Computed values

crystal; space group; system; functional; remark; result; expt.
MoCo2Al; Fm-3m; spins parallel; r2SCAN; -; calculated VBM–CBM gap 0.00 eV; -
ZnN₆; C2; at 2 gigapascals; vdW-DF2; doubtful; electron band mass 1.25 m0; -
Li₂EuGeS₄; I-42m; -; PBEsol; -; "lattice parameter a 6.488 angstrom; cell length c 7.449 angstrom; crystal density 3.884 g cm⁻³; nearest-neighbor distance averaged over all atoms 2.373 angstrom; smallest first-neighbour distance of sulfur 2.225 angstrom; maximum first-shell S–neighbour separation r_max 2.416 angstrom"; a = 6.545, c = 7.696 Å, density 3.694 g/cm³ (tetragonal, 173 K, calculated from X-ray cell)
VCoNi2Si8; R-3m; at 6 GPa; HSE06; -; calculated VBM–CBM gap 0.00 eV; -
WTiSiC3; P3m1; -; r2SCAN; -; ΔHf 0.02 eV/atom; -
Ir₂AlIn; P-3m1; -; r2SCAN; -; ΔHf -0.54 eV/atom; -
Fe₃Co₄Pd; Pm; -; PET-OMat-S (machine-learned potential); -; compression modulus 180 GPa; -
LiSr₂AuO₄; P4/mmm; -; SevenNet-l3i5 (machine-learned potential); without LO-TO splitting; top zone-centre optical mode 571 cm⁻¹; -
TaMnCoAl; F-43m; under biaxial strain of +0.8% in the (110) plane; PBEsol; -; "strain energy 2.148 meV atom⁻¹; mean in-plane stress σ∥ (positive = tensile) 3.421 GPa"; -
TaRh; P4/nmm; -; PBEsol; -; "electronic density of states near the Fermi level (within about 0.2 eV) 0.870 states/eV per atom; average band velocity magnitude at EF 3.867 10⁵ m/s"; -
TiBr₂Cl; Amm2; in the unit cell of ZrBr₂Cl; PBEsol+DMFT; -; calculated VBM–CBM gap 0.00 eV; -
NaClF; I4/mmm; under biaxial strain of -0.8% in the (110) plane; mBEEF; -; reciprocal of the direction-averaged inverse hole effective mass 1.904 m0; -